compound	space group	system	measured	theory	result
ordered Ga₁.₅Al₀.₅O₃	No. 148	-	-	DFT (r2SCAN)	Frohlich coupling (hole) 3.8; Frohlich coupling (electron) 1.3
2H-tungsten disulfide	-	at a temperature of 300 K	thermal conductivity = 124 W/(m K) (in the basal plane, 295 K), thermal conductivity = 2.9 W/(m K) (along c, 295 K, frequency-domain thermoreflectance)	r²SCAN+rVV10	lattice thermal conductivity (a) 200 W/(m K); lattice thermal conductivity (b) 200 W/(m K); lattice thermal conductivity (c) 1.9 W/(m K)
W2OF8	P1	-	-	r²SCAN+U+rVV10	isochoric specific heat at 298 K 0.408 J/(g K)
C₆H₈MnO₄S₂	No. 18	-	-	r²SCAN+rVV10 and HSE06	largest longitudinal e 0.02 C/m²; largest longitudinal d 0.3 pC/N; size of hydrostatic d 0.0 pC/N; largest thickness coupling k2 0.0 %; largest shear thickness coupling k2 0.7 %; largest clamped film e31f 0.09 C/m²